Calculated properties

compound  space group  system  functional  remark  result  experimental value
NaLi2CuTiSe4  #111  -2% isotropic strain within the (001) plane  hybrid DFT (HSE06)  -  computed band gap 2.6 eV  -
zinc tin antimonide  #122  +1.6% [001] uniaxial strain  hybrid DFT (HSE06)  -  computed direct band gap 0.379 eV  unstrained ZnSnSb2 (chalcopyrite, I-42d): band gap 0.4 eV (298 K)
copper cadmium oxide Cu2CdO4  #141  -  SevenNet-0 (machine-learned potential)  -  elastic constant C44 14.98 GPa; Poisson's ratio (Voigt–Reuss–Hill average) 0.394; polycrystalline longitudinal sound velocity 3.364 km s⁻¹; isotropic aggregate VS 1.405 km s⁻¹; Debye characteristic temperature from elastic data 202.6 K  -
divanadium pentoxide  #139  P = 5 GPa  DFT (PBE)  -  length of lattice vector a 4.950 angstrom; lattice parameter c 8.586 angstrom; mass density 2.872 g cm⁻³; ⟨dNN⟩ 1.771 angstrom; shortest interatomic distance involving V 1.734 angstrom  V2O5 (Pmmn) at ambient pressure: density 3.35 g/cm³ (298 K)
In2AlAsSb2  #44  +3.6% isotropic strain within the (100) plane  PET-OMAD-S+D3(BJ) (machine-learned potential)  -  strain-induced change in total energy 21.66 meV per atom; ⟨σ∥⟩ (tension positive) 3.170 GPa  -
Cs4Sb3Br3  Cm  -  DFT (PBEsol)  -  mean first-shell distance at the Cs site 3.909 angstrom  -
nordenskiöldine (CaB2SnO6)  -  P = 8 GPa  DFT (PBE)  -  harmonic average of the effective mass of holes over crystal directions 2.484 m_e  -
cubic perovskite ScLaO3  -  -  revPBE  -  bulk elastic modulus 151 GPa  -
cubic LaAlO3  Pm-3m  -  DFT (PBE)  -  length of lattice vector a 3.811 angstrom; mass density 6.418 g cm⁻³; ⟨dNN⟩ 2.063 angstrom; d_min(La–first shell) 2.695 angstrom; longest center-to-vertex distance in the La coordination polyhedron 2.695 angstrom  a = 3.791 Å (cubic perovskite); LaAlO3 (pseudocubic perovskite, R-3c): density 6.51 g/cm³ (single crystal, 298 K)
Co-Pd compound Co3Pd  #187  -  EAM (force field)  -  modulus of rigidity (Hill average) 56.90 GPa; Hill Young's modulus EH 154.2 GPa; elastic constant C11 258.7 GPa; elastic constant C12 157.5 GPa; elastic constant C13 121.4 GPa; elastic constant C33 282.0 GPa  -
HfSSe  #160  -1.2% [1-100] uniaxial strain  r²SCAN+D3(BJ)  -  strain-induced change in total energy 1.450 meV per atom; stress along the uniaxial loading direction (positive for tension) -1.574 GPa  -
WSeTe  #187  +1% isotropic strain within the (0001) plane  rev-vdW-DF2  -  εzz (z normal to the (0001) plane) -0.458 %  -
Lu-Ni compound LuNi5  #191  +2.4% isotropic strain within the (11-20) plane  DFT (LDA)  -  electronic DOS in a window of about ±0.2 eV centered on the Fermi energy 1.241 states/eV per atom; spin polarization near EF -7.61 %; largest local spin magnetic moment μ_spin 0.181 Bohr magnetons  -
tantalum tungsten sulfide TaWS4  #8  -  PBE+D3(BJ)  doubtful: the average over energy may be far from the value at the Fermi level itself, and can even change the other way  electronic DOS in a window of about ±0.4 eV centered on the Fermi energy 0.322 states/eV per atom  -
W3TeO12  #47  -  DFT (PBEsol)  -  atomic volume 14 Å^3/atom  -
ordered In0.5Ga0.5Sb0.75As0.25  #25  -  PET-MAD-S 1.6 (machine-learned potential)  -  bulk elastic modulus 48 GPa  -
anhydrous beryllium sulfate  #216  -  r²SCAN+rVV10  doubtful  harmonic average of the effective mass of holes over crystal directions 1.730 m_e  -
Zn3SSeTe  P3m1  -3% biaxial strain in the (11-20) plane  DFT (PBE)  -  length of lattice vector a 4.024 angstrom; lattice parameter c 19.49 angstrom; mass density 5.141 g cm⁻³; ⟨dNN⟩ 2.430 angstrom; d_min(Se–first shell) 2.432 angstrom; longest center-to-vertex distance in the Se coordination polyhedron 2.487 angstrom  -
niobium aluminum arsenide Nb6AlAs  #200  -  PET-OMAD-S (machine-learned potential)  -  atomic volume 17 Å^3/atom  -
AgBi  P4/mmm  -  vdW-DF2  -  electronic DOS in a window of about ±0.2 eV centered on the Fermi energy 0.427 states/eV per atom; average band velocity magnitude at EF 10.40 10⁵ m/s; direction-averaged Drude plasma frequency 6.805 eV; in-plane Drude plasma frequency 7.181 eV; Drude plasma energy ħω_p along the c axis 5.981 eV; directionally averaged resistivity–mean free path product 11.59 10⁻¹⁶ Ω m²  -
Dy3Ni6Ga2  Im-3m  -  DFT (PBE)  -  atomic volume 16 Å^3/atom  -
ordered Ta0.5Nb0.5Si2  #3  -  revPBE  -  computed band gap 0.0 eV  -
Mo6InS8 Chevrel phase  -  -  GFN1-xTB (tight binding)  -  atomic volume 18 Å^3/atom  -
Pb2GeSe3  #164  -  DFT (PBEsol)  -  lowest ω_opt(Γ) (< 0 if imaginary) -38.04 cm⁻¹  -
LiKTa2O6  R3  -  SevenNet-0+D3(BJ) (machine-learned potential)  without LO-TO splitting  ω_max(Γ) 932 cm⁻¹  -
ordered BaZr0.5Ti0.5O3  #225  -  DFT (PBE)  -  energy per atom referenced to the P4/mmm structure -10.47 meV per atom  -
calcium vanadium nitride Ca2VN3  #15  -  MACE-MPA-0 (machine-learned potential)  -  atomic volume 14 Å^3/atom  volume 14.09 Å³/atom (293 K, diffraction)
L10 NiPt  P4/mmm  spins ferromagnetic  DFT (PBEsol)  -  electronic DOS in a window of about ±0.4 eV centered on the Fermi energy 1.448 states/eV per atom; spin polarization near EF -36.55 %; largest local spin magnetic moment μ_spin 0.691 Bohr magnetons  Ni0.5Pt0.5 (alloy, Fm-3m): ordered moment 0.28 μB (for Ni, magnetic diffuse neutron scattering)
strontium calcium titanium oxide Sr2CaTi3O9  #123  P = 4.5 GPa  LAK  -  effective mass of electrons 0.61 m_e  -
tantalum chromium carbide Ta2CrC3  #12  -  SevenNet-l3i5 (machine-learned potential)  -  lowest ω_opt(Γ) (< 0 if imaginary) 67.76 cm⁻¹  -
molybdenum vanadium oxide MoV3O8  #8  P = 12 GPa  PBE+U  -  electronic DOS in a window of about ±0.4 eV centered on the Fermi energy 0.308 states/eV per atom  -
sodium cobalt zirconium fluoride NaCoZrF7  #63  -  PBE+U  -  length of lattice vector a 6.627 angstrom; length of lattice vector b 10.49 angstrom; lattice parameter c 8.133 angstrom  -